Simulation summary

Compound & Symmetry & System & Method & Remark & Result & experiment \\
\hline
In4NPAs2 & I-4, #82 & - & MACE-MPA-0+D3(BJ) (machine-learned potential) & - & G_VRH 26.23 GPa; Hill-averaged Young's modulus 70.42 GPa; elastic tensor component C11 95.41 GPa; elastic tensor component C12 63.69 GPa; elastic tensor component C13 63.49 GPa; elastic tensor component C33 98.44 GPa & - \\
GaN & - & +1.2% axial strain in the [1-100] direction & GW (G₀W₀@PBEsol) & - & calculated bandgap energy 3.0 eV & unstrained GaN (wurtzite, P63mc): band gap = 3.51 eV (2 K) \\
SiO2 & Cc & - & DFT-PBE & - & static εr 4 & SiO2 (amorphous, quartz glass): static permittivity = 3.8 \\
baddeleyite-type HfO2 & - & - & DFT (r2SCAN) & - & cell volume per atom 12 Å3/atom & volume = 11.53 Å³/atom (diffraction) \\
Ge2SSe & - & ultrathin sheet & WC & - & ionization potential 4.4 eV & - \\
PdCo2Si6 & P-3m1, #164 & biaxial ε∥ = -3%, (10-10) plane & DFT (LDA) & - & cell volume per atom 13 Å3/atom & - \\
SnSeTe & - & ultrathin sheet, +1.2% equibiaxial in-plane strain & PW91 & doubtful & WF 5.2 eV & - \\
SiSn & R-3m & - & DFT-PBE & - & cell volume per atom 28 Å3/atom & - \\
IrCoNi2Si4 & Pm & +3% biaxial strain in the (001) plane & DFT-PBEsol & - & maximum first-shell bond length around silicon 2.766 Å; lattice strain perpendicular to the (001) planes -2.761 % & - \\
AuBi2 & Fm-3m & - & SevenNet-0 (machine-learned potential) & - & longitudinal acoustic velocity (polycrystalline average) 2.616 km s⁻¹; S-wave velocity of the polycrystalline material 0.909 km s⁻¹; θD^el 99.57 K & - \\
AlVGe2 & R3m, #160 & at 5 GPa & DFT-PBEsol & - & mean carrier speed at the Fermi energy 2.346 10⁵ m/s & - \\
VS2 & - & ultrathin sheet, uniaxial strain of +1.5% parallel to the shortest primitive vector, no Poisson relaxation & DFT-PBE & doubtful: so small a gap may close between the k-points & calculated bandgap energy 0.0 eV & - \\
YInAlGaO6 & R3, #146 & biaxial ε∥ = -0.5%, (0001) plane & PET-OMat-S (machine-learned potential) & - & cell volume per atom 11 Å3/atom & - \\
PbGeO3 & Pm-3m & +2% uniaxial strain along [001], other dimensions held & DFT-PBEsol & - & mean NN distance 2.087 Å; minimum first-shell distance around Ge 1.920 Å; maximum first-shell bond length around germanium 1.959 Å & - \\
FeTaSe4 & P-6m2 & on the lattice of FeTaS4 & rev-vdW-DF2 & - & magnetization M 0.3 μB per atom & - \\
Al3PAs2 & I-4m2, #119 & - & PET-OMat-S (machine-learned potential) & - & elastic tensor component C44 53.49 GPa & - \\
Li2Co3NbO8 & R-3m, #166 & -2% axial strain in the [1-100] direction & DFT-PBE & doubtful & harmonic mean of the directional hole effective masses 2.587 m₀ & - \\
Bi5PSe3Te3 & P3m1, #156 & - & rVV10 & - & cell volume per atom 32 Å3/atom & - \\
Na2CO3 & C2/m, #12 & - & DFT (r2SCAN) & - & cell volume per atom 11 Å3/atom & volume = 11.39 Å³/atom (110 K, diffraction) \\
InAlPAs & R3m, #160 & under biaxial strain of -1.5% in the (0001) plane, other dimensions fixed & AM05 & - & harmonic mean of the directional hole effective masses 0.170 m₀ & - \\
tetragonal InTe & - & -0.75% axial strain in the [110] direction & PET-OMAD-S (machine-learned potential) & - & elastic strain energy 0.197 meV per atom; stress along the uniaxial loading direction (positive for tension) -0.271 GPa & - \\
hexagonal CdS & - & - & DFT-PBEsol & - & bulk modulus K 62 GPa & bulk modulus = 61.4 GPa (hexagonal, single crystal, 293 K, Reuss value from single-crystal elastic constants) \\
GaInNAs & R3m & at 3 GPa & r²SCAN+rVV10 & - & density of states within about 0.2 eV of the Fermi energy 0.202 states/eV per atom & - \\
Ta5Nb5N12 & P321, #150 & - & DFT-PBEsol & - & cell volume per atom 11 Å3/atom & - \\